Task: estimate the GGA-PBE result for HfSnGeSi₃N₈ in Pm (at 1.5 GPa).
Answer: calculated minimum direct band gap 2.025 eV

Q: What does HSE06@PBE give for LuYAl₂O₆ in R32?
A: The calculated minimum direct band gap is 7.144 eV.

Q: What does SCAN give for ZnTlGaO₄ in R3m (at 3 GPa)?
A: The calculated minimum direct band gap is 0.781 eV.

Q: What does GGA-PBE give for Mg₂Zn₂SeTe₃ in Fmm2?
A: The calculated minimum direct band gap is 1.525 eV.

Task: estimate the PBE+D3(BJ) result for ordered As₂S₁.₅Te₁.₅ in R3m.
Answer: calculated minimum direct band gap 0.323 eV

Q: What does GGA-PBEsol give for layered hexagonal AlN (under uniaxial strain of -1.2% in the [0001] direction)?
A: The calculated minimum direct band gap is 3.275 eV.
When AlN (F-43m) is measured, the smallest direct gap is 5.93 eV (film, spectroscopic ellipsometry).

Q: What does HSE give for cubic PbHfO₃ in Pm3̄m?
A: The calculated minimum direct band gap is 3.490 eV.
In the lab, PbHfO3 (perovskite, Pbam) shows a band gap of 3.4 eV (optical measurement).

Task: estimate the HSE06@PBE result for ordered Hf₀.₂Zr₀.₈O₂ in I4/m (ε_biax = +1.5% in the (001) plane).
Answer: calculated minimum direct band gap 5.465 eV

Task: estimate the r²SCAN result for PbFCl-type LaOI.
Answer: calculated minimum direct band gap 4.479 eV
Experiment gives it an optical gap of 4.82 eV (powder, diffuse reflectance edge).

Task: estimate the HSE result for MgZnAsI in P3m1.
Answer: calculated minimum direct band gap 1.357 eV

Task: estimate the HSE06@PBE result for W4S5Te3 in Pm.
Answer: calculated minimum direct band gap 0.986 eV

Task: estimate the PBE0 result for GaSe in P6̄m2.
Answer: calculated minimum direct band gap 2.312 eV
In experiments on GaSe (P-6m2), the smallest direct gap is 2.13 eV (ε, single crystal, 4.2 K, magneto-optical absorption).